GdNi (space group Cmcm) was studied in AM05 (remark: in its own antiferromagnetic order), where its magnetization M equals 0.0 μ_B/atom. In the lab, it shows a saturation moment per atom of 3.6 μB (orthorhombic CrB type, earlier magnetization measurement).